Simulation summary

CuRh (P-3m1, #164), keeping the RuRh lattice / DFT-PBEsol (remark: without LO-TO splitting) / top zone-centre optical mode: 228 1/cm
Ga2AlAs3 (I-4m2) / PET-OMAD-S (machine-learned potential) (remark: without LO-TO splitting) / top zone-centre optical mode: 364 1/cm
fluorite-type PtGa2 (Fm-3m), +3.38% shear strain between [110] and [001] / DFT-PBEsol (remark: without LO-TO splitting) / top zone-centre optical mode: 171 1/cm
YGaPb (F-43m, #216) / PET-OMAD-S (machine-learned potential) (remark: without LO-TO splitting) / top zone-centre optical mode: 154 1/cm
zircon (ZrSiO₄), under 10 GPa pressure / PET-OMAD-S (machine-learned potential) (remark: without LO-TO splitting) / top zone-centre optical mode: 1045 1/cm; vs experiment: ZrSiO4 (zircon, tetragonal, I41/amd) at ambient pressure: highest zone-centre phonon 1008 cm⁻¹ (Raman spectroscopy)
TiWN (P3m1, #156) / PET-OMat-S (machine-learned potential) (remark: without LO-TO splitting) / top zone-centre optical mode: 563 1/cm
TiMo3 (P2/m) / DFT-PBEsol (remark: without LO-TO splitting) / top zone-centre optical mode: 278 1/cm
AgAl (P6₃/mmc, #194) / DFT-PBEsol (remark: without LO-TO splitting) / top zone-centre optical mode: 279 1/cm